NaAlAs2O7 (P21/c): theory against experiment

Volume
- lab: 11.63 Å³/atom (292 K, diffraction)
- calculated, DFT (r2SCAN): 11.67 Å³/atom